{"compound": "beta-silicon nitride", "space_group": "No. 176", "method": "DFT (LDA)", "mean atomic volume [Å³ per atom]": 10.3, "measured": "volume 10.39 Å³/atom (200 K, diffraction)"}
{"compound": "SrCaTi2O6", "space_group": "Fm-3m", "method": "DFT-PBEsol", "mean atomic volume [Å³ per atom]": 11.6}
{"compound": "In3Ga2N5", "space_group": "Cm", "method": "GFN1-xTB (tight binding)", "mean atomic volume [Å³ per atom]": 15.3}
{"compound": "orthorhombic Ge1 O6 Ti2", "space_group": "No. 21", "method": "vdW-DF-cx", "mean atomic volume [Å³ per atom]": 18.7}